Calculated properties

Compound, Symmetry, System, Theory, Remark, Result, experiment
SrPdIn, "P6̄m2, no. 187", -, SevenNet-l3i5 (machine-learned potential), doubtful: it relaxed to a cell whose proportions differ from the given one's by over 8%, volume 26.8 Å³/atom, -
FePb2, P42/mnm, -, HSE06 hybrid DFT, not the ground state; without LO-TO splitting, highest Γ-point phonon frequency 214 cm⁻¹, -
Mg₂VN₃, "C2/c, no. 15", -, DFT (PBEsol), -, computed energy gap 0.46 eV, -
BaTa₂P₂, "I4/mmm, no. 139", -, HSE06 hybrid DFT, -, volume 21.9 Å³/atom, -
Pb2Fe2OS2F2, I4/mmm, at 6 GPa, PBEsol+DMFT, -, maximum dynamically screened moment of a d shell in the paramagnetic state 3.751 μB; maximum equal-time d-shell moment 3.788 μB, -
LiCuGa2Se4, I-4, +1.5% uniaxial strain along [110], r2SCAN meta-GGA, -, lowest Γ-point phonon frequency excluding acoustic modes (imaginary reported as negative) 67.80 cm⁻¹; average ε∞ 7.104; direction-averaged n(0) 2.665, -
AlGa3TiO8, Cm, at 5 GPa, r2SCAN meta-GGA, -, longest Ti bond length in the first coordination shell 1.976 Å; volumetric strain -2.950 %, -
wurtzite SiGe, P63mc, +1.2% shear strain between [11-20] and [0001], r2SCAN meta-GGA, -, lowest Γ-point phonon frequency excluding acoustic modes (imaginary reported as negative) 77.36 cm⁻¹, -
germanium disulphide (GeS₂), "I4̄2d, no. 122", "+2.4% biaxial strain in the (110) plane, other dimensions held", HISS, -, computed energy gap 4.40 eV, unstrained GeS2 (phase not stated): band gap 3.4 eV
Mg₂Y₃Sc, "P4/mmm, no. 123", +1.5% uniaxial strain along [100], PET-OMAD-S (machine-learned potential), -, elastic strain energy 0.273 meV per atom; uniaxial stress (tension positive) 0.249 GPa, -
Ca₃MgAsSe₂Cl, "Immm, no. 71", -, MVS, -, hole effective mass mh* harmonically averaged over directions 0.706 mₑ, -
Zr₂NiSi₂, "P4/mbm, no. 127", -, PET-OMat-S (machine-learned potential), without LO-TO splitting, highest Γ-point phonon frequency 433 cm⁻¹, -
GaSbO4, P21/c, -, r2SCAN+D3(BJ), -, total (electronic + ionic) dielectric constant 12.1, -
α-ThSi2-type lanthanum disilicide, -, -, BEEF-vdW, without LO-TO splitting, highest Γ-point phonon frequency 415 cm⁻¹, -
KRhO₂, "P3̄m1, no. 164", -, OFR2, -, volume 12.7 Å³/atom, -
Hf₂NbIrO₈, "Cmm2, no. 35", -, PET-OMAD-S (machine-learned potential), -, lowest Γ-point phonon frequency excluding acoustic modes (imaginary reported as negative) 50.88 cm⁻¹, -
K₅AuO₂Se, "P4/mmm, no. 123", -, HSE03+SOC, without LO-TO splitting, highest Γ-point phonon frequency 611 cm⁻¹, -
strontium magnesium molybdenum oxide (Sr₂MgMoO₆), "P1̄, no. 2", -, HSE06 hybrid DFT, -, computed energy gap 3.62 eV, "optical gap 2.7 eV (at room temperature, from the onset of optical absorption)"
Au₂InAlS₂Se₂, "C2, no. 5", -, DFT (PBEsol), -, volume 23.8 Å³/atom, -
fluorite-type lanthanum dihydride, "Fm3̄m, no. 225", -, HSE06 hybrid DFT, -, volume 15.0 Å³/atom, volume 15.17 Å³/atom (diffraction)
calcium selenogallate (CaGa₂Se₄), "P4̄2m, no. 111", -, PET-OMAD-S+D3(BJ) (machine-learned potential), -, C11 44.80 GPa; C12 51.11 GPa; C13 25.23 GPa; C33 40.92 GPa; C44 -46.67 GPa, -
Fe₂CoPt₃, "P2/m, no. 10", -, PBEsol+SOC, -, magnetic moment 1.49 μ_B/atom, -
MgZnTe2, Pmc21, -, DFT (PBEsol), -, lowest Γ-point phonon frequency excluding acoustic modes (imaginary reported as negative) 35.93 cm⁻¹; average ε∞ 7.041; direction-averaged n(0) 2.654, -
KNa₂Sb, "Fm3̄m, no. 225", -, DFT (PBEsol), without LO-TO splitting, highest Γ-point phonon frequency 149 cm⁻¹, -